{"formula": "GaBP2", "sg": "P-4m2, #115", "xc": "GGA-PBE", "mean atomic volume [Å3/atom]": 15.9}
{"formula": "Sr4In2PN", "sg": "Amm2, #38", "xc": "GGA-PBE", "mean atomic volume [Å3/atom]": 30.5}
{"formula": "In4Ga3AlN8 (indium gallium aluminum nitride)", "sg": "P3m1, #156", "case": "-1.5% equibiaxial strain in (11-20)", "xc": "r²SCAN", "mean atomic volume [Å3/atom]": 13.1}
{"formula": "HfCl4", "sg": "P2/c", "case": "+2% uniaxial strain along [100]", "xc": "LDA", "mean atomic volume [Å3/atom]": 23.5, "observed": "unstrained HfCl4 (P2/c): volume = 27.35 Å³/atom (diffraction)"}
{"formula": "MnSnN2 (manganese tin nitride)", "sg": "P3m1, #156", "case": "-0.75% equibiaxial strain in (0001)", "xc": "rev-vdW-DF2", "mean atomic volume [Å3/atom]": 14.5}
{"formula": "CuGaO2 (copper gallium oxide)", "sg": "P3m1, #156", "xc": "GGA-PBEsol", "mean atomic volume [Å3/atom]": 11.8, "observed": "CuGaO2 (R-3m): volume = 11.32 Å³/atom (diffraction)"}
{"formula": "B1 PbS", "xc": "PW91", "mean atomic volume [Å3/atom]": 26.9, "observed": "volume = 25.91 Å³/atom (150 K, diffraction)"}
{"formula": "fluorite-type PtAl2", "xc": "GGA-PBE", "mean atomic volume [Å3/atom]": 17.6, "observed": "volume = 17.20 Å³/atom (diffraction)"}
{"formula": "HfSnSe4", "sg": "Imma", "xc": "GGA-PBEsol", "mean atomic volume [Å3/atom]": 25.7}
{"formula": "ordered Cd0.5Hg0.5S", "sg": "R3m, #160", "case": "+0.5% uniaxial deformation along [11-20]", "xc": "WC", "mean atomic volume [Å3/atom]": 24.8}
{"formula": "ordered NbAs0.5P0.5", "sg": "Pc, #7", "xc": "GGA-PBEsol", "mean atomic volume [Å3/atom]": 16.4}
{"formula": "α-TiO", "xc": "PET-OMat-S (machine-learned potential)", "mean atomic volume [Å3/atom]": 10.9, "observed": "volume = 10.80 Å³/atom (diffraction)"}